Calculations on GaAl2BAs4 [R3m] with PET-OMat-S (machine-learned potential) (remark: without LO-TO splitting) yield a maximum zone-center phonon frequency (no LO-TO splitting) of 609 cm^-1. Calculations on Zr2ZnN [Cmcm] with vdW-DF3-opt1 yield a DOS near E_F (about ±0.2 eV) of 0.497 states/eV per atom. Experiment gives unstrained ZnS (F-43m) a highest zone-centre phonon of 277 cm⁻¹ (Raman scattering at room temperature). Calculations on 15R-zinc monosulfide (under uniaxial strain of +2.4% in the [11-20] direction) with r2SCAN (remark: without LO-TO splitting) yield a maximum zone-center phonon frequency (no LO-TO splitting) of 338 cm^-1. With LDA, we obtain for NbCu [P4/mmm] (remark: without LO-TO splitting) a maximum zone-center phonon frequency (no LO-TO splitting) of 244 cm^-1. With r2SCAN, we obtain for RhCu2 [P-62m] a formation energy per atom of 0.16 eV/atom. With PBEsol, we obtain for Ge2Si3 [Imma] a formation energy per atom of 0.01 eV/atom. Calculations on Zr2AuZn [Pmm2] with HSE06 (remark: doubtful: it includes the strain energy of another functional's geometry) yield a formation energy per atom of -0.34 eV/atom. With PET-OMat-S (machine-learned potential), we obtain for Hg2Cd3S3Te2 [R3m] a volume per atom of 30.3 A^3/atom. Calculations on HfSSe [P3m1] (external pressure of 4 GPa) with PET-OMat-S+D3(BJ) (machine-learned potential) yield a lowest zone-center optical phonon frequency (negative if imaginary) of 24.90 cm^-1. Calculations on Cu3NbS2Te2 [Cmm2] (in the Cu3VS2Te2 lattice) with HSE06 yield a calculated E_gap of 1.65 eV. Calculations on Ca2AgAu4Sb3 [P-4m2] with r2SCAN+SOC yield a formation energy per atom of -0.48 eV/atom. Calculations on GaAlNP [P3m1] (at 1.5 GPa) with PBEsol (remark: without LO-TO splitting) yield a maximum zone-center phonon frequency (no LO-TO splitting) of 671 cm^-1. Calculations on Ta2Pd [I4/mcm] with PET-MAD-S 1.6 (machine-learned potential) yield a lowest zone-center optical phonon frequency (negative if imaginary) of 61.74 cm^-1. As measured, PbS (Fm-3m) at ambient pressure has a band gap of 0.41 eV (powder, diffuse reflectance). With HLE16, we obtain for lead monosulfide (PbS) [P2_1/m] (external pressure of 1.5 GPa) a calculated E_gap of 1.62 eV. With r2SCAN, we obtain for MgZn3Zr4Bi4 [I4mm] a volume per atom of 23.2 A^3/atom. With r2SCAN, we obtain for Ti2HgI3Br [Cm] a calculated E_gap of 0.19 eV. With SCAN+rVV10, we obtain for HfZrCoNi [Amm2] (+1% biaxial strain in the (001) plane) a DOS near E_F (about ±0.2 eV) of 0.792 states/eV per atom and a Fermi velocity averaged over the Fermi surface of 3.014 10⁵ m/s. With optB86b-vdW, we obtain for Ti4In3 [P6/mmm] a formation energy per atom of -0.02 eV/atom. With PET-MAD-S 1.6 (machine-learned potential), we obtain for SrMg2Pb2 [I4/mmm] a volume per atom of 30.9 A^3/atom. Calculations on YPt3B [P4mm] with HSE06 yield a volume per atom of 15.7 A^3/atom. With LDA, we obtain for MgMn2O3 [Immm] (remark: not the ground state) a net spin moment of 1.64 μ_B/atom. Calculations on Cd2HgBe2Se5 [R3m] with PBEsol yield an elastic-constant Debye temperature T_D of 215.2 K. With BLYP, we obtain for BaAg2SiS3Se [Cm] a volume per atom of 26.2 A^3/atom. Calculations on YZrAg2 [Amm2] with r2SCAN yield a ρ of 7.403 g cm⁻³, an average nearest-neighbor distance of 2.936 angstrom, an a of 4.644 angstrom, a unit-cell parameter b of 3.434 angstrom, a c of 11.13 angstrom and a mean distance between the silver site and the 9 closest atoms of 2.994 angstrom. Calculations on RuNi2Cu [P-6m2] ((11-20) biaxial strain, ε = -0.5%) with LDA yield a calculated E_gap of 0.00 eV. Calculations on BiSbAlS4Br [Cm] with rVV10 yield a lowest zone-center optical phonon frequency (negative if imaginary) of 48.92 cm^-1. Calculations on CuAuAg4 [C2/m] with HSE06 (remark: doubtful: the cell and its end members may not have kept one structure) yield an energy relative to the composition-weighted average of AuAg2 and CuAg2 in their Immm forms of 7.116 meV/atom. With HSE06, we obtain for PdCuAsO [P4/nmm] a calculated E_gap of 0.00 eV. With optB88-vdW, we obtain for BaCF [C2/m] a calculated lowest direct bandgap of 3.495 eV. With PBEsol, we obtain for Ta5NbC6 [P-62m] a formation energy per atom of -0.16 eV/atom. Calculations on MgHg4Se2Te3 [R3m] with LDA yield a formation energy per atom of -0.28 eV/atom. Calculations on Au3BiSe4 [C2/m] with r2SCAN yield a formation energy per atom of -0.11 eV/atom.